Simulation summary

Within r²SCAN, PdAu3Sn (space group P3m1) (-2.25% biaxial strain in the (0001) plane, other dimensions held) is found to have a density of states within about 0.2 eV of the Fermi level of 0.399 states/eV per atom and a mean in-plane stress, positive in tension of -6.883 GPa.
Within HSEsol, BaFe₂P₂O₈ (space group P-1, triclinic) is found to have a net magnetic moment of 0.62 μB/atom.
Within r²SCAN, a sheet of BN (+1% biaxial strain in its plane) is found to have a lowest optical phonon at the zone centre (negative if imaginary) of 831.3 cm⁻¹.
hcp La (+2% biaxial strain parallel to (0001)) was studied in LDA, where its volume equals 33.3 Å³/atom. Experimentally, unstrained La (Fm-3m) has a volume of 37.30 Å³/atom (diffraction).
AlBAs2 (space group Amm2) was studied in PBE+D3(BJ), where its formation energy equals 0.44 eV/atom.
A sheet of PbO (strained +2% along both in-plane axes) was studied in PBE, where its mean distance to the nearest neighbour equals 2.370 Å, its height between the outermost atoms equals 2.330 Å, its shortest distance from O to its first shell of neighbours equals 2.370 Å and its longest distance from O to its first shell of neighbours equals 2.370 Å.
Within GW (G0W0@PBE), Cs₂BrI (space group P4/mmm, tetragonal) (under biaxial strain of -1.5% in the (001) plane, other dimensions fixed) is found to have a calculated band gap of 5.78 eV.
Within B3LYP, LuScSi₂O₇ (space group C2, monoclinic) (+0.8% biaxial strain parallel to (010)) is found to have a calculated smallest direct gap of 7.068 eV.
Within PBE, ScInN₂ (space group P4/mmm, tetragonal) (+0.75% strain applied along the [001] axis) is found to have a mean electron effective mass of 0.09 m_e.
Within PBE+D3(BJ), I-AuBr (space group I4₁/amd, tetragonal) ([001]–[100] shear strain: +3.6%) is found to have a calculated smallest direct gap of 1.721 eV.
CuPt-ordered Ga₂PAs (space group R3m, rhombohedral) was studied in PBE+D3 (remark: without LO-TO splitting), where its highest zone-center phonon frequency equals 348 cm-1.
Within rev-vdW-DF2, Mo4STe7 (space group P3m1) (-2.4% biaxial strain in the (0001) plane) is found to have a volume of 23.4 Å³/atom.
Within PBEsol, fluorite-type CoSi₂ (-2.25% biaxial strain parallel to (110)) is found to have a density of 5.239 g/cm³, a mean distance to the nearest neighbour of 2.265 Å, a shortest distance from Co to its first shell of neighbours of 2.265 Å, a longest distance from Co to its first shell of neighbours of 2.297 Å and a strain normal to the (110) plane of 1.834 %. In the lab, unstrained CoSi2 (Fm-3m) shows a density of 4.9 g/cm³ (300 K).
Within PBEsol, MnFeCo₃Ni₃ (space group R-3m, rhombohedral) is found to have a lattice constant a of 4.922 Å, a lattice constant c of 12.13 Å, a density of 9.079 g/cm³, a mean distance to the nearest neighbour of 2.461 Å, a shortest distance from Fe to its first shell of neighbours of 2.461 Å and a longest distance from Fe to its first shell of neighbours of 2.471 Å.
Within HSE06, HfTiO₄ (space group Pc, monoclinic) (+1.5% strain applied along the [001] axis) is found to have a calculated smallest direct gap of 5.017 eV.
Within r²SCAN, Ti2CuAl (space group P4/mmm) (+1% biaxial strain in the (001) plane, other dimensions held) is found to have a mean distance to the nearest neighbour of 2.747 Å, a shortest distance from Cu to its first shell of neighbours of 2.691 Å and a longest distance from Cu to its first shell of neighbours of 2.845 Å.
Within r2SCAN+rVV10, Ge₄STe₃ (space group Pm, monoclinic) (+3% biaxial strain parallel to (010)) is found to have an energy relative to the unstrained cell of 9.578 meV/atom and a mean in-plane stress, positive in tension of 1.905 GPa.
Within HSE06@PBE, LaLuAl2O6 (space group I-42m) is found to have a calculated smallest direct gap of 5.619 eV.
Cd2Bi2S4IBr (space group Cm) (+3.6% biaxial strain in the (001) plane) was studied in PET-OMAD-S (machine-learned potential), where its energy relative to the unstrained cell equals 11.92 meV/atom and its mean in-plane stress, positive in tension equals 1.981 GPa.
Within PBE, Ba₂HfS₄ (space group I4/mmm, tetragonal) (+1.5% biaxial strain parallel to (100)) is found to have a volume of 28.4 Å³/atom.
Within r²SCAN, L12 Pt₃Ag (space group Pm-3m, cubic) is found to have a density of states within about 0.2 eV of the Fermi level of 0.829 states/eV per atom.
orthorhombic tridymite (SiO₂) (space group C222₁, orthorhombic) (-0.8% strain applied along the [100] axis) was studied in SevenNet-l3i5+D3(BJ) (machine-learned potential) (remark: without LO-TO splitting), where its highest zone-center phonon frequency equals 1216 cm-1. Experimentally, unstrained SiO2 (rutile (stishovite), P42/mnm) has a highest zone-centre phonon of 967 cm⁻¹ (Raman scattering).
ZrTiO₄ (space group I-4m2, tetragonal) (under biaxial strain of +4.5% in the (001) plane, other dimensions fixed) was studied in GW (G0W0@PBE), where its calculated band gap equals 3.35 eV. As measured, unstrained ZrTiO4 (alloy, Pbcn) has a band gap of 3.65 eV (diffuse reflectance at room temperature).
BaFe₂SnO₆ (space group P4/mmm, tetragonal) was studied in rigid-ion Morse (force field), where its volume equals 11.8 Å³/atom.
Ga₃AlO₆ (space group Cm, monoclinic) (-1.2% strain applied along the [010] axis) was studied in GLLB-SC, where its calculated band gap equals 4.91 eV. Measurements on Al0.5Ga1.5O3 (alloy, monoclinic beta, C2/m) find a band gap of 5.15 eV (film, XPS energy loss onset).
Within PBE, NbAs (space group I41md) is found to have a bulk modulus of 160 GPa. Experiment gives it a bulk modulus of 180 GPa (tetragonal, high-pressure XRD).
LaBiAl₂O₆ (space group Fm-3m, cubic) was studied in SevenNet-l3i5 (machine-learned potential), where its shear modulus (Hill average) equals 107.0 GPa, its Young's modulus (Hill average) equals 270.6 GPa, its elastic constant C11 equals 293.2 GPa, its elastic constant C12 equals 140.5 GPa, its elastic constant C44 equals 134.1 GPa and its Poisson's ratio (Hill average) equals 0.264.
Ce₂SbO₂ (space group I4/mmm, tetragonal) was studied in PBEsol, where its density of states within about 0.2 eV of the Fermi level equals 1.841 states/eV per atom, its spin polarisation near the Fermi level equals 93.93 % and its largest spin moment on one atom equals 0.518 μB.
Within r²SCAN, L10 FePt (space group P4/mmm) is found to have a net magnetic moment of 1.76 μB/atom. In experiments on it, the net moment is 1.7 μB/atom.
Sc2ZrHfO7 (space group Cmc21) was studied in TPSS, where its calculated smallest direct gap equals 3.265 eV.
PtNi4Cu5 (space group P4/mmm) was studied in PBEsol, where its formation energy equals 0.06 eV/atom.
NaBaZrBiO₆ (space group F-43m, cubic) was studied in PBEsol, where its volume equals 14.4 Å³/atom.